compound; symmetry; system; theory; remark; result; experiment
MgCu2GeSe4; I-42m, No. 121; -; PET-OMat-S (machine-learned potential); -; "shear modulus (VRH average) 23.28 GPa; Hill-averaged Young's modulus 61.33 GPa; single-crystal elastic constant C11 76.36 GPa; single-crystal elastic constant C12 48.77 GPa; single-crystal elastic constant C13 45.09 GPa; single-crystal elastic constant C33 72.79 GPa"; -
CaTi2Pt2; I4/mmm, No. 139; -; rVV10; -; cell volume per atom 20.8 Å³/atom; -
ordered Sn0.4Si0.1Ge0.5; Imm2, No. 44; -; HSE06; -; cell volume per atom 27.2 Å³/atom; -
RbAuC2; P4/mmm, No. 123; uniaxial strain ∥ [001]: -4.5%, transverse dimensions constant; r2SCAN; -; "lowest Γ-point phonon frequency excluding acoustic modes (imaginary reported as negative) 33.88 cm-1; average high-frequency dielectric constant 4.325; zero-frequency electronic refractive index (directional average) 2.080"; -
Ta2W3Mn; R-3m, No. 166; in the Ta2V3Mn lattice; r2SCAN; without LO-TO splitting; highest phonon wavenumber at q = 0 (without LO–TO splitting) 400 cm-1; -
ordered Cd0.25Hg0.75Te; Amm2, No. 38; -; PET-MAD-S 1.6 (machine-learned potential); -; "maximum phonon frequency at Γ (simulation cell) 149.5 cm-1; ΔH_mix relative to CdTe (P42/mnm) and HgTe (P42/mnm) 1.642 meV per atom"; -
1T-PtS2; P-3m1, No. 164; shear strain of +2.25% between the [1-100] and [0001] directions; LDA; "doubtful: it relaxed to a cell whose proportions differ from the given one's by over 8%; without LO-TO splitting"; highest phonon wavenumber at q = 0 (without LO–TO splitting) 338 cm-1; PtS2 (P-3m1): highest zone-centre phonon 343 cm⁻¹ (film, Raman)
Nb4Ni; Fmmm; at 12 GPa; HSE06; -; calculated band gap 0.00 eV; -
BiVO4; C2/m, No. 12; -; PBEsol; -; me* 1.58 m_e; -
BeAg2SnS4; I-42m, No. 121; -; r2SCAN; -; me* 0.19 m_e; -
ScAgS2; P-421m; -; r2SCAN; -; "single-crystal elastic constant C13 59.32 GPa; single-crystal elastic constant C33 117.3 GPa; single-crystal elastic constant C44 40.15 GPa; Poisson's ratio from the Hill-averaged bulk and shear moduli 0.296; isotropic aggregate VP 5.154 km s⁻¹; transverse elastic wave velocity in the polycrystal 2.772 km s⁻¹"; -
BaCaLi2P2; P-3m1; -; PET-MAD-S 1.6 (machine-learned potential); -; "shear modulus (VRH average) 31.61 GPa; Hill-averaged Young's modulus 77.05 GPa; single-crystal elastic constant C11 97.16 GPa; single-crystal elastic constant C12 17.02 GPa; single-crystal elastic constant C13 32.35 GPa; single-crystal elastic constant C33 58.67 GPa"; -